DFT results

| formula | symmetry | case | method | cell volume per atom [Å3/atom] | experiment |
|---|---|---|---|---|---|
| ZnMg3SeTe3 | Cm, monoclinic | -1.5% (100) biaxial strain | r²SCAN | 30 | - |
| Ga4Mo2TiHf5 | Cm, monoclinic | - | GGA-PBEsol | 17 | - |
| NbZr2LuO8 | I-4, tetragonal | - | r²SCAN | 12 | - |
| Rh6Mg2C | Fm-3m, cubic | - | GGA-PBEsol | 13 | - |
| Mo2W2Si7Ge | I4mm, tetragonal | at 4.5 gigapascals | r²SCAN | 13 | - |
| Ga3InBa | I-4m2, tetragonal | - | AM05 | 24 | - |
| Ga4P3N | Pm-3m | - | r²SCAN+SOC | 15 | - |
| Ga4AlAs3Sb2 | R3m | - | GGA-PBEsol | 25 | - |
| ZnPdMg2 | Immm, orthorhombic | - | r²SCAN | 16 | - |
| Sn2Mg | C2/m, monoclinic | - | LDA | 24 | - |
| Ga2PdPtTi2 | P-6m2, hexagonal | at 12 gigapascals | r²SCAN-L | 14 | - |
| La2PdSn3 | Cm | - | r²SCAN+SOC | 27 | - |
| Ba2STe | P4/mmm, tetragonal | - | WC | 37 | - |
| ZnY2GeO6 | R3, rhombohedral | - | HSE06 | 11 | - |
| Ga2AuCu3Ca4 | Cm, monoclinic | - | PET-OMat-S (machine-learned potential) | 22 | - |
| GaZnY | P6_3mc, hexagonal | at 12 gigapascals | PET-OMAD-S (machine-learned potential) | 17 | - |
| Li2PtCa | P4/mmm, tetragonal | - | MACE-MPA-0 (machine-learned potential) | 20 | - |
| Al2Ga3InN6 | P-4m2, tetragonal | - | GGA-PBEsol | 12 | - |
| ZrTi2N3 | I4/mmm, tetragonal | - | SOGGA | 10 | - |
| InScY2N4 | P4/mmm, tetragonal | +3% (001) biaxial strain | vdW-DF3-opt1 | 14 | - |
| AlCu3Y2 | Cm, monoclinic | - | r²SCAN | 18 | - |
| GaCu3Sr | I4mm, tetragonal | - | GGA-PBEsol | 18 | - |
| Zn2Hg3Te5 | I-4m2, tetragonal | under uniaxial strain of +2.4% in the [001] direction | LDA | 31 | - |
| ZnPd2Ir | I4/mmm, tetragonal | - | LAK | 15 | - |
| Pb3Ge2Se2Te3 | Imm2, orthorhombic | - | GGA-PBEsol | 29 | - |
| GeSn2Se6 | C2/m | - | vdW-DF-cx | 25 | - |
| CdZnHgSe3 | Cc, monoclinic | - | GGA-PBEsol | 26 | - |
| In2Ti3Hf3 | C222, orthorhombic | - | PET-OMAD-S (machine-learned potential) | 19 | - |
| BCT-zinc oxide | - | - | r²SCAN | 12 | ZnO (P63mc): volume = 11.80 Å³/atom (diffraction) |
| Hg2Mg2Se3Te | P3m1, trigonal | -1% (0001) biaxial strain | LDA | 28 | - |
| NaCs2AsCl6 | Fm-3m, cubic | - | r²SCAN | 29 | - |
| calcium oxide | Cmcm, orthorhombic | - | GGA-PBEsol | 15 | CaO (Fm-3m): volume = 13.92 Å³/atom (300 K, diffraction) |